DFT results

formula, symmetry, system, functional, remark, calculated Eg [eV], observed
Fe3AuAlB7, Pm, -, PBE, -, 0.00, -
D019 Mn₃Ga, #194, constrained to the Mn₃Sn lattice, PBEsol, -, 0.00, "unstrained Mn3Ga (tetragonal DO22, I4/mmm): band gap 0 eV (a metal, no gap)"
RhIrO₄, #65, under biaxial strain of +2% in the (100) plane, r²SCAN, -, 0.00, -
anti-K2NiF4-type Sr₄Sb₂O, -, -, PBE+D3(BJ), -, 1.15, -
Hf4CN2, I4/mmm, on the lattice of Nb4CN2, r²SCAN, -, 0.00, -
TiSTe, #186, -, PBE, -, 0.00, -
ordered Ga₀.₅Al₀.₅N, #156, -, LDA, -, 3.06, -
4H-silicon carbide, -, under biaxial strain of -3% in the (0001) plane, GW (G0W0 from PBEsol), -, 2.86, "unstrained SiC (4H polytype, P63mc): band gap 3.26 eV"
gallium phosphide (GaP), -, -, PBEsol, -, 1.46, band gap 2.25 eV (p-type)
brookite (titanium dioxide), -, under biaxial strain of +1.2% in the (001) plane, HSE06, -, 3.77, "unstrained TiO2 (brookite, Pbca): band gap 3.0 eV"
cubic AlBiO₃, -, -, LAK, -, 2.34, -
ZnZr₂NiIn, #65, under an applied pressure of 5 GPa, LDA, -, 0.00, -
ordered Mg₀.₅Zn₀.₅O, #160, -, PBE+D3(BJ), -, 1.48, Mg0.5Zn0.5O (alloy): band gap 4.5 eV (film)
zinc silicate-II, -, under biaxial strain of +0.75% in the (001) plane, PBEsol, -, 2.70, "unstrained Zn2SiO4 (willemite, R-3): band gap 5.4 eV"
Al₃AsSb₂, #44, -, GW (G0W0 from PBE), -, 1.69, -
NaAuRe₂O₈, #82, under an applied pressure of 3 GPa, BLYP, -, 1.12, -
LiGaHf₂O₆, #25, constrained to the LiInHf₂O₆ lattice, LAK, -, 2.01, -
B3Sb2As, Imm2, "+1.5% biaxial strain in the (001) plane, other dimensions held", HSE06+D3(BJ), -, 1.26, -
SrCdS₂O₈, #38, -, PBE0@PBE, -, 5.77, -
Ga₅AlP₆, #156, uniaxial strain ∥ [1-100]: -1%, GLLB-SC, -, 2.19, -
Cd₂HgF₆, #164, -, GW (G0W0 from PBE), -, 4.00, -
GeSi₂O₆, #21, under biaxial strain of +1% in the (100) plane, optB88-vdW, -, 4.30, -
CdHg₂Te₃, #5, uniaxial strain ∥ [100]: +1.5%, LDA, -, 0.37, -
P4S5, P21/m, +1.8% shear strain between [100] and [010], LDA, -, 2.07, -
ordered Ga₀.₅Al₀.₅As, #115, -, HSE06, -, 1.87, -
V₂Nb, #164, constrained to the Ti₂Nb lattice, PBEsol, -, 0.00, -
Cd₃SeTe₂, #119, -, PBE, -, 0.43, -
PtHgO2, P21/c, -, HSE06@PBE, -, 1.32, -
AgAl, #166, initially CuPt-type, LDA, -, 0.00, -
W2Mo2SeTe7, P3m1, -, r²SCAN, -, 0.68, -
Ru₅Co, #187, -, optB88-vdW, -, 0.00, -
2H-tungsten diselenide, -, -, GW (G0W0 from LDA), doubtful, 2.20, band gap 1.2 eV (indirect)